Within PBE+D3(BJ), BiP (bismuth phosphide) [F$\bar{4}$3m] is found to have a density of states N(E) averaged over approximately E$_{F}$ ± 0.2 eV of 0.441 states/eV per atom and an energy per atom referenced to the R3m structure of 394.5 meV per atom. RbAu$_{3}$O$_{2}$ [P$\bar{3}$m1] was studied in r2SCAN+D3(BJ) (remark: doubtful: it includes the strain energy of another functional's geometry), where its formation enthalpy equals -0.4 eV/atom. WGe$_{2}$ (tungsten digermanide) [I4/mmm] (+1% biaxial strain in the (100) plane) was studied in r2SCAN (remark: without LO-TO splitting), where its highest optical phonon frequency at Γ equals 265 cm^-1. BaCaGa4O8 [Imm2] (+2% biaxial strain in the (001) plane) was studied in PBEsol, where its cell length a equals 8.358 Å, its lattice constant b equals 9.341 Å, its cell parameter along the c axis equals 5.079 Å, its density equals 4.894 g/cm^3, its mean nearest-neighbour (NN) spacing equals 1.952 Å and its smallest first-neighbour distance of gallium equals 1.852 Å. Experimentally, BaCaGa4O8 (Imm2) has a = 8.254, b = 9.208, c = 5.161 Å (293 K, diffraction, on the paper's own axes). BN [Fmm2] (-1.2% biaxial strain in the (010) plane) was studied in optB88-vdW, where its volume per atom equals 9 A^3/atom. Measurements on unstrained BN (F-43m) find a volume of 5.91 Å³/atom (diffraction). Within HSE06@PBE, AlPO$_{4}$ (aluminium phosphate) [I$\bar{4}$] (-1.5% biaxial strain in the (001) plane) is found to have a calculated smallest valence-to-conduction band gap at the same k-point of 7.744 eV. ordered Sc$_{0.75}$In$_{0.25}$N [P$\bar{4}$3m] (+0.5% biaxial strain in the (111) plane) was studied in rev-vdW-DF2 (remark: doubtful), where its reciprocal of the direction-averaged inverse hole effective mass equals 3.608 m0. Within PBEsol, L12 PdAu$_{3}$ [Pm$\bar{3}$m] (remark: doubtful) is found to have a density of states N(E) averaged over approximately E$_{F}$ ± 0.2 eV of 0.329 states/eV per atom. CdLu2S4 [Fd-3m] was studied in PBE (remark: doubtful: it includes the strain energy of another functional's geometry), where its formation enthalpy equals -1.7 eV/atom. EuSiN2 [P3m1] was studied in HSEsol, where its magnetic moment per atom equals 1.7 μB/atom. Within PBE, ordered Cd$_{0.5}$Hg$_{0.5}$S$_{0.5}$Te$_{0.5}$ [P2] (+1.5% biaxial strain in the (100) plane) is found to have a largest Cd–ligand distance in the first coordination shell of 2.648 Å and an out-of-plane strain normal to (100) of -1.222 %. HfPdSi [Pnma] (+1.5% shear strain between [001] and [010]) was studied in PBE, where its calculated VBM–CBM gap equals 0.0 eV. Within LDA, ordered Mg$_{0.5}$Zn$_{0.5}$Se [P3m1] is found to have a CBM effective mass of 0.13 m0. LaLuO$_{3}$ (lanthanum lutetium oxide) [P3m1] (+1.6% uniaxial strain along [0001]) was studied in PBE+D3(BJ), where its volume per atom equals 15 A^3/atom. Cr$_{4}$MoCAs$_{4}$ [P3m1] was studied in PBE, where its formation enthalpy equals 0.0 eV/atom. Within r2SCAN, CuAlAsCl [R3m] is found to have a calculated smallest valence-to-conduction band gap at the same k-point of 1.547 eV.